Calculated properties

Task: estimate the DFT (PBE) result for YNiAl4Si2 (space group R-3m).
Answer: E_f -0.45 eV per atom

Task: estimate the r2SCAN+U result for weberite Na2NiCoF7 (space group Imma).
Answer: E_f -2.53 eV per atom

Q: What does r2SCAN meta-GGA give for MnFePt2 (space group I4/mmm)?
A: The theoretical density is 14.54 g/cc, the cohesive energy is 5.34 eV per atom and the total density of states (TDOS) at EF is 0.379 per eV per atom.

Q: What does r2SCAN+rVV10 give for CaC2 (space group I4/mmm)?
A: The E_f is -0.14 eV per atom.
Experiment gives it a formation enthalpy of -59.8 kJ/mol (C11, 298 K).

Task: estimate the r2SCAN meta-GGA result for CsCo2As2 (space group I4/mmm).
Answer: theoretical density 6.20 g/cc, cohesive energy 3.55 eV per atom and total density of states (TDOS) at EF 0.355 per eV per atom

Q: What does r2SCANh give for HgAs2O6 (space group P-31m)?
A: The E_f is -1.14 eV per atom.

Q: What does r2SCAN meta-GGA give for monoclinic hafnium oxide?
A: The volume per atom is 11.5 Å^3/atom.
Measurements on it find a volume of 11.53 Å³/atom (diffraction).

Q: What does DFT (PBE) give for CaZrO2 (space group P6_3/mmc)?
A: The volume per atom is 12.8 Å^3/atom.

Task: estimate the r2SCAN meta-GGA result for Hg2As2PI (space group C2/c).
Answer: optical dielectric constant calculated with r2SCAN 12.87

Q: What does r2SCAN+D4 give for (H2SO4)(N3S4)(HSO4) (space group P1)?
A: The E_f is -0.65 eV per atom.

Task: estimate the r2SCAN meta-GGA result for YNiAl2Si (space group Cmmm).
Answer: magnetic moment 0.00 Bohr magnetons per atom

Q: What does HSE06 hybrid DFT give for Rb2TlAuS2 (space group C2/c)?
A: The calculated smallest direct gap is 2.55 eV.

Task: estimate the r2SCAN+U result for Ni2(PO4)F (space group C2/m).
Answer: volume per atom 11.9 Å^3/atom

Q: What does r2SCAN+U+rVV10 give for vanadium dioxyfluoride (space group Pm)?
A: The volume per atom is 11.4 Å^3/atom.

Q: What does r2SCAN0 give for HP-clinoenstatite magnesium metasilicate?
A: The E_f is -3.12 eV per atom.
Measurements on MgSiO3 (α1) find a formation enthalpy of -1548.9 kJ/mol (298 K).

Task: estimate the r2SCAN meta-GGA result for NaCoTiO4 (space group P2_1/m).
Answer: theoretical density 4.05 g/cc, signed distance to the hull of all other phases (positive above) 37 meV atom⁻¹ and cohesive energy 5.44 eV per atom

Q: What does r2SCAN+rVV10 give for CoTiTe2 (space group Cmce) (remark: the magnetic order is undecided)?
A: The max. atomic moment is 1.30 μB, the saturation magnetisation μ_0M_s is 0.00 T, the abs((N_↑ − N_↓)/(N_↑ + N_↓)) at EF is 0.0 % and the energy advantage of parallel spin alignment over the best alternative arrangement is 0.0 meV per magnetic atom.

Q: What does r2SCAN meta-GGA give for HfVAl (space group Cm)?
A: The max. atomic moment is 1.98 μB, the saturation magnetisation μ_0M_s is 0.10 T and the abs((N_↑ − N_↓)/(N_↑ + N_↓)) at EF is 1 %.

Q: What does r2SCANh give for orthorhombic magnesium tin nitride?
A: The calculated smallest direct gap is 2.26 eV, the theoretical density is 5.14 g/cc and the signed distance to the hull of all other phases (positive above) is -103 meV atom⁻¹.
Experiment gives MgSnN2 (alloy, Fm-3m) a band gap of 2.3 eV.

Task: estimate the HSE06 hybrid DFT result for α-RbAlF4 (space group P4/mbm).
Answer: calculated smallest direct gap 9.47 eV, theoretical density 3.70 g/cc and signed distance to the hull of all other phases (positive above) -11 meV atom⁻¹

Q: What does PBE0 with 21% exact exchange give for cubic Na3PSe4 (space group I-43m) (share: 21)?
A: The PBE0 band gap with 21% exact exchange is 2.53 eV.

Q: What does r2SCAN+rVV10 give for Ac2TlSb4 (space group P-4m2)?
A: The theoretical density is 8.13 g/cc, the cohesive energy is 3.84 eV per atom and the total density of states (TDOS) at EF is 0.488 per eV per atom.

Q: What does HSE06, on r2SCAN's cells give for Ca3LaSbTe3 (space group P4_2/mcm)?
A: The dE_g/dP (HSE06) is -60.6 meV per GPa and the dE_g/d(ln V) (HSE06) is 2.62 eV.

Task: estimate the DFT (PBE) result for MS2-LiB (space group P63/mmc).
Answer: volume per atom 11.3 Å^3/atom

Q: What does DFT (PBE) give for KSb(BF4)F3 (space group P3)?
A: The E_f is -2.71 eV per atom.

Task: estimate the r2SCAN meta-GGA result for Li2PdF4 (space group I4/mmm).
Answer: theoretical density 4.21 g/cc, signed distance to the hull of all other phases (positive above) 83 meV atom⁻¹ and cohesive energy 3.87 eV per atom

Task: estimate the r2SCAN+U result for FeV2O6 (space group C2/m).
Answer: volume per atom 11.3 Å^3/atom

Q: What does vdW-DF3-opt2 give for Rb3Sn2HO3 (space group P-3m1)?
A: The E_f is -1.22 eV per atom.

Q: What does r2SCAN+U give for Ca4NiO5 (space group R-3m) (remark: the magnetic order is undecided)?
A: The max. atomic moment is 1.70 μB, the saturation magnetisation μ_0M_s is 0.18 T and the energy advantage of parallel spin alignment over the best alternative arrangement is 0.0 meV per magnetic atom.

Q: What does r2SCAN+rVV10 give for LaPtAu (space group C2/m)?
A: The E_f is -0.99 eV per atom.

Task: estimate the r2SCAN meta-GGA result for ZrNiAu (space group I4mm).
Answer: magnetic moment 0.00 Bohr magnetons per atom

Task: estimate the r2SCAN+rVV10 result for K2AgTeI (space group R-3m).
Answer: volume per atom 35.7 Å^3/atom